Cd3Te2Se (Cm) by DFT (PBE) -> E_form -0.5 eV/atom
WMo2Si6 (Immm) by DFT (PBEsol) -> E_form -0.6 eV/atom
InGaAlN3 (P21) by r2SCAN meta-GGA (remark: doubtful: it includes the strain energy of another functional's geometry) -> E_form -0.8 eV/atom
lanthanum silver oxysulfide (LaAgOS) (P4/nmm, #129) by DFT (PBEsol) -> E_form -2.0 eV/atom
FePbGeTaO6 (F-43m) by DFT (PBE) -> E_form -1.5 eV/atom
Ge3SnSi2N8 (C2, #5) by MACE-MPA-0 (machine-learned potential) -> E_form -0.3 eV/atom
indium monoantimonide-I by DFT (PBEsol) -> E_form -0.1 eV/atom; vs expt.: formation enthalpy -30.5 kJ/mol
MnFePdNi5 (Amm2) by DFT (PBE) -> E_form -0.1 eV/atom
fergusonite yttrium orthoniobate by DFT (PBEsol) -> E_form -3.3 eV/atom
TiTaSi4 (Amm2, #38) by r2SCAN meta-GGA -> E_form -0.4 eV/atom
GeSb2SeTe3 (R3m, #160), isolated sheet, 1 layer by DFT-LDA -> E_form -0.1 eV/atom
TaVNbN3 (P3, #143) by PET-OMat-S (machine-learned potential) -> E_form -1.1 eV/atom
Li3Ag5 (P3m1, #156) by MACE-MPA-0 (machine-learned potential) -> E_form -0.1 eV/atom
Sn2GeSi (R3m, #160) by PET-OMat-S (machine-learned potential) -> E_form 0.1 eV/atom
InGa4As3Sb2 (Imm2) by DFT (PBE) -> E_form -0.2 eV/atom
NbSTe (R3m, #160) by rSCAN (remark: doubtful: it includes the strain energy of another functional's geometry) -> E_form -0.9 eV/atom
MnFePdNi3Pt2 (Amm2, #38) by MACE-MPA-0 (machine-learned potential) -> E_form -0.2 eV/atom
FeCoTe2 (P-4m2, #115) by rev-vdW-DF2 -> E_form 0.0 eV/atom
Al3InAsSb3 (R3m, #160) by PET-OMat-S (machine-learned potential) -> E_form -0.2 eV/atom
In5AlAs5P (Pmm2, #25) by DFT (PBEsol) -> E_form -0.2 eV/atom
WMo (Cmmm, #65) by DFT (PBEsol) -> E_form 0.0 eV/atom
NiCu (P-6m2, #187) by DFT-LDA (remark: doubtful: it includes the strain energy of another functional's geometry) -> E_form 0.0 eV/atom
tetragonal thallium indium telluride by DFT (PBEsol) -> E_form -0.3 eV/atom
InGa2Al3As5P (Cm, #8) by optB88-vdW (remark: doubtful: it includes the strain energy of another functional's geometry) -> E_form -0.5 eV/atom
monoclinic diarsenic triselenide (P2_1/c, #14) by RPBE+D3 (remark: doubtful: it includes the strain energy of another functional's geometry) -> E_form -0.1 eV/atom; vs expt.: formation enthalpy -102.5 kJ/mol (monoclinic, 298.15 K)
Li2Ag2SO (Immm, #71) by SevenNet-0 (machine-learned potential) -> E_form -0.8 eV/atom
Pb3CSe (P3m1, #156) by rev-vdW-DF2 -> E_form 0.5 eV/atom
In2GaP2As (P3m1) by DFT (PBEsol) -> E_form -0.2 eV/atom
TiSn2S4Se2 (Cm, #8) by vdW-DF (remark: doubtful: it includes the strain energy of another functional's geometry) -> E_form -0.6 eV/atom
NbSiAs (P4/nmm, #129) by DFT (PBE) -> E_form -0.6 eV/atom
In3Sb3SeS5Te3, isolated sheet by PET-MAD-S 1.6 (machine-learned potential) -> E_form -0.4 eV/atom
NbSiC2 (R3m) by r2SCAN meta-GGA -> E_form 0.0 eV/atom